Simulation summary

With HSE06+D3(BJ), we obtain for ZrP2O6F2 [#164] an effective mass of electrons of 1.06 m_0.
Calculations on chalcopyrite CuInSe2 [#122] (pressure: 4 GPa) with r2SCANh yield a theoretical Eg^dir of 0.781 eV. In experiments on CuInSe2 (chalcopyrite, I-42d) at ambient pressure, the band gap is 0.98 eV.
With HSE06, we obtain for AlB2-type ScB2 (+3% uniaxial strain parallel to [0001]) a volume per atom of 10.2 Å^3/atom. Experimentally, unstrained ScB2 (P6/mmm) has a volume of 10.08 Å³/atom (diffraction).
Calculations on La2PtGe3 [#44] with HSE06 yield a density of electronic states g(E) within roughly 0.2 eV on either side of the Fermi level of 0.373 states/eV per atom.
Calculations on CdAlSiN3 [P21] (+1.5% biaxial strain in the (100) plane) with HSE06 yield a lattice constant a of 5.539 angstrom, a lattice constant b of 5.125 angstrom, a length of lattice vector c of 5.543 angstrom, a density of 5.036 g/cm^3, an average nearest-neighbor distance of 1.853 angstrom and a shortest bond length from Al to its first coordination sphere of 1.874 angstrom.
With HSE06, we obtain for stannite CuMn2InSe4 (-2.25% (001) biaxial strain) a theoretical band gap of 1.90 eV.
Calculations on AgIn2 [P4/mmm] with AM05 yield a volume per atom of 22.4 Å^3/atom. Experimentally, AgIn2 (I4/mcm) has a volume of 22.17 Å³/atom (diffraction).
With optB88-vdW, we obtain for ordered ZrTaSe0.75S0.25 [#107] a density of electronic states g(E) within roughly 0.4 eV on either side of the Fermi level of 0.540 states/eV per atom.
With HSE06, we obtain for ordered Hf0.5Ti0.5GeO4 [#82] (pressure: 8 GPa) a theoretical Eg^dir of 4.457 eV.
With rev-vdW-DF2, we obtain for TaW3 [#71] (+2% (001) biaxial strain) a lowest zone-center optical phonon frequency (negative if imaginary) of 146.9 1/cm.
With HSE06, we obtain for InAl2NAs2 [I-4m2] a theoretical band gap of 0.32 eV.
Calculations on Ni2CuTi [#139] with r2SCAN yield a volume per atom of 11.8 Å^3/atom.
Calculations on La4CuAl [#123] with BEEF-vdW yield a formation enthalpy of -0.15 eV/atom.
Calculations on Zr3S3Se2Te [#8] (-0.75% (001) biaxial strain) with r2SCAN+D3(BJ) yield a strain energy per atom of 1.282 meV/atom and an average in-plane normal stress (+ tensile, − compressive) of -1.037 GPa.
With r2SCAN, we obtain for Zr2WIn [#123] a phonon-limited basal-plane resistivity at 300 K of 29.49 micro-ohm cm, a phonon-limited resistivity along the c axis at 300 K of 53.34 micro-ohm cm, an electron-phonon coupling parameter of 0.496 and an average distance an electron travels between collisions at 300 K of 5.320 nm.
With PBEsol, we obtain for Rb2TlInBr4 [P2/m] (on the lattice of K2TlInBr4) (remark: without LO-TO splitting) a maximum zone-center phonon frequency (no LO-TO splitting) of 103 1/cm.